{"compound": "C54 TiSi2", "space_group": "Fddd", "system": "ε_biax = -1.5% in the (010) plane", "method": "r2SCAN", "atomic volume [Å3/atom]": 14, "experiment": "unstrained TiSi2 (Fddd): volume 14.14 Å³/atom (diffraction)"}
{"compound": "CuZnO2", "space_group": "F-43m", "method": "SevenNet-0 (machine-learned potential)", "atomic volume [Å3/atom]": 12}
{"compound": "ScNi2Cu4", "space_group": "Pnma", "method": "PBE", "atomic volume [Å3/atom]": 13}
{"compound": "TiSi2O6", "space_group": "C222", "system": "under an applied pressure of 12 GPa", "method": "LDA", "atomic volume [Å3/atom]": 14}
{"compound": "Co3NiSi8", "space_group": "C2/m", "system": "ε_[010] = -0.5%, uniaxial", "method": "PBEsol", "atomic volume [Å3/atom]": 13}
{"compound": "Hg4SeTe3", "space_group": "P-4m2", "method": "Stillinger-Weber (force field)", "atomic volume [Å3/atom]": 32}
{"compound": "PdNi3GeSi3", "space_group": "Pm", "system": "ε_[010] = +2%, uniaxial", "method": "PBE", "atomic volume [Å3/atom]": 13}
{"compound": "InGaN2", "space_group": "P3m1", "method": "LAK", "atomic volume [Å3/atom]": 14}
{"compound": "B2 LiCl", "method": "PBE+D3", "atomic volume [Å3/atom]": 18, "experiment": "LiCl (Fm-3m): volume 17.00 Å³/atom (diffraction)"}
{"compound": "Sr2TaO2S2", "space_group": "Imm2", "method": "PBE", "atomic volume [Å3/atom]": 20}
{"compound": "trirutile-type MgTa2O6", "system": "ε_[001] = -1.6%, uniaxial", "method": "SevenNet-0 (machine-learned potential)", "atomic volume [Å3/atom]": 12, "experiment": "unstrained MgTa2O6 (P42/mnm): volume 11.38 Å³/atom (diffraction)"}
{"compound": "W4Se7Te", "space_group": "P3m1", "system": "+1% biaxial strain in the (0001) plane", "method": "GFN1-xTB (tight binding)", "atomic volume [Å3/atom]": 19}
{"compound": "AlB3N2Sb2", "space_group": "R3m", "method": "PBEsol", "atomic volume [Å3/atom]": 13}
{"compound": "InAuAlAs3", "space_group": "Cm", "method": "PET-OMat-S (machine-learned potential)", "atomic volume [Å3/atom]": 26}
{"compound": "Ge2BiSb3Te8", "space_group": "C222", "method": "PBE", "atomic volume [Å3/atom]": 33}
{"compound": "CuInO2", "space_group": "P4mm", "method": "LDA", "atomic volume [Å3/atom]": 12, "experiment": "CuInO2 (R-3m): volume 13.60 Å³/atom (diffraction)"}
{"compound": "half-Heusler YPdBi", "space_group": "F-43m", "method": "PBE", "atomic volume [Å3/atom]": 25}
{"compound": "ZrSi4C3Ge2", "space_group": "R3m", "method": "rev-vdW-DF2", "atomic volume [Å3/atom]": 14}
{"compound": "La2MnAlO6", "space_group": "P4/mmm", "method": "LDA", "atomic volume [Å3/atom]": 11}
{"compound": "Ge3Sb4", "space_group": "P63/m", "method": "r2SCAN", "atomic volume [Å3/atom]": 34}
{"compound": "quartz-type GeO2", "method": "rigid-ion Morse (force field)", "atomic volume [Å3/atom]": 17, "experiment": "volume 13.54 Å³/atom (298 K, diffraction)"}
{"compound": "GaAl2As3", "space_group": "I-4m2", "system": "ε_[001] = +1%, uniaxial", "method": "GFN1-xTB (tight binding)", "atomic volume [Å3/atom]": 23}
{"compound": "ordered MoS0.5SeTe0.5", "space_group": "P3m1", "system": "ε_[0001] = -1.5%, uniaxial", "method": "MACE-MPA-0+D3(BJ) (machine-learned potential)", "atomic volume [Å3/atom]": 20}
{"compound": "ZnCd2Hg3S3Te3", "space_group": "Cm", "method": "PET-OMat-S (machine-learned potential)", "atomic volume [Å3/atom]": 30}
{"compound": "WZ GaAs", "method": "PET-OMat-S (machine-learned potential)", "atomic volume [Å3/atom]": 24, "experiment": "GaAs (F-43m): volume 22.59 Å³/atom (diffraction)"}
{"compound": "ordered In0.75Ga0.25P", "space_group": "Amm2", "method": "PET-OMat-S (machine-learned potential)", "atomic volume [Å3/atom]": 25}
{"compound": "YLuSi2O7", "space_group": "C2", "system": "+1.5% uniaxial strain along [010]", "method": "MACE-MPA-0 (machine-learned potential)", "atomic volume [Å3/atom]": 13}
{"compound": "cubic Laves phase SrPd2", "method": "PBE", "atomic volume [Å3/atom]": 21, "experiment": "volume 19.97 Å³/atom (diffraction)"}
{"compound": "ordered BaZr0.5Ti0.5O3", "space_group": "P4mm", "method": "PBEsol", "atomic volume [Å3/atom]": 14}
{"compound": "W4S3Te5", "space_group": "Pm", "system": "+2% uniaxial strain along [010]", "method": "r2SCAN+D3(BJ)", "atomic volume [Å3/atom]": 24}
{"compound": "BaPd2P2", "space_group": "I4/mmm", "system": "initial space group I4/mmm", "method": "PBE", "atomic volume [Å3/atom]": 19}
{"compound": "B20 CoGe", "system": "under an applied pressure of 2 GPa", "method": "r2SCAN+rVV10", "atomic volume [Å3/atom]": 12}